Simulation summary

r²SCAN+rVV10 run on Ir3Ge2Te in P2_1/m, no. 11 finished: volume = 18.0 Å³ per atom
r2SCAN meta-GGA run on spinel CdRh2O4 finished: volume = 12.2 Å³ per atom
r²SCAN+U run on Cu3CdSi4O12 in Im-3 finished: volume = 8.4 Å³ per atom
r2SCAN meta-GGA run on SrCaVMoO6 in C2/c, no. 15 finished: volume = 11.7 Å³ per atom
r²SCAN+rVV10 run on SOF2 in Pmn2_1, no. 31 finished: volume = 15.3 Å³ per atom
r2SCAN meta-GGA run on RhZnIn2 in P4_2/mnm, no. 136 finished: volume = 20.7 Å³ per atom
vdW-DF-cx run on ZrSe2S in P2_1/m, no. 11 finished: volume = 22.0 Å³ per atom
r2SCAN meta-GGA run on Sc4GeS3 in Pmmm, no. 47 finished: volume = 18.6 Å³ per atom
r2SCAN meta-GGA run on AsP in P3m1, no. 156 finished: volume = 25.3 Å³ per atom
r2SCAN meta-GGA run on YZr3Pt4Sn3Sb in P-43m, no. 215 finished: volume = 22.1 Å³ per atom
r2SCAN meta-GGA run on WSb2O6 in Aea2, no spin finished: volume = 14.3 Å³ per atom; vs measured: WSb2O6 (P-1): volume = 14.04 Å³/atom (295 K, diffraction)
r2SCAN meta-GGA run on SrZn2Al2Ge2 in R-3m, no. 166 finished: volume = 20.9 Å³ per atom
r2SCAN meta-GGA run on KBa2SrTi2Ta2O12 in P-4m2, no. 115 finished: volume = 12.8 Å³ per atom
r2SCAN meta-GGA run on MoSI in F-43m, no. 216 finished: volume = 23.9 Å³ per atom
HSEsol run on IrAlSi6 in R-3, no. 148 finished: volume = 15.9 Å³ per atom
r²SCAN+rVV10 run on W3O6(P2O7) in Pnma finished: volume = 13.6 Å³ per atom; vs measured: volume = 13.77 Å³/atom (diffraction)
r2SCAN meta-GGA run on Zr8N7 in Fm-3m, no. 225 finished: volume = 12.9 Å³ per atom
r2SCAN meta-GGA run on Sc2TiS5 in C2 finished: volume = 21.6 Å³ per atom
DFT (PBEsol) run on ScHfB4 in C2/m, no. 12 finished: volume = 9.8 Å³ per atom
r²SCAN+rVV10 run on CsTaS3 in P6_3/mmc, no. 194 finished: volume = 27.0 Å³ per atom
HSE06 hybrid DFT run on In5Ta5O4(CN2)F20 in Cm finished: volume = 21.3 Å³ per atom
r2SCAN meta-GGA run on scheelite LiYF4 finished: volume = 11.9 Å³ per atom; vs measured: volume = 11.93 Å³/atom (diffraction)
r2SCAN meta-GGA run on Sc2Mg12N3 in R-3m, no. 166 finished: volume = 18.6 Å³ per atom
r2SCAN meta-GGA run on Sr2YbMgSi2O8 in P21/c finished: volume = 12.5 Å³ per atom
r2SCAN meta-GGA run on Li2VO2 in P-3m1, no. 164 finished: volume = 8.6 Å³ per atom
DFT (PBEsol) run on Nb3Ga in Cmcm finished: volume = 16.8 Å³ per atom; vs measured: Nb3Ga (Pm-3n): volume = 17.21 Å³/atom (diffraction)
r2SCAN meta-GGA run on Li3BeGeP3 in Cm finished: volume = 16.2 Å³ per atom
r2SCAN meta-GGA run on NiSi3P4 in Pmn2_1, no. 31 finished: volume = 17.3 Å³ per atom; vs measured: NiSi3P4 (I-42m): volume = 17.22 Å³/atom (diffraction)
r2SCAN meta-GGA run on MoRe3B4 in P-6m2, no. 187 finished: volume = 10.6 Å³ per atom
vdW-DF-cx run on RhSCl in P6_3mc, no. 186 finished: volume = 19.1 Å³ per atom
r²SCAN+rVV10 run on Ag2Ga2Te3Se in C2, no. 5 finished: volume = 28.6 Å³ per atom
r2SCAN meta-GGA run on Zn3(PO4)2 in P21/c finished: volume = 11.2 Å³ per atom; vs measured: Zn3(PO4)2 (C2/c): volume = 12.80 Å³/atom (diffraction)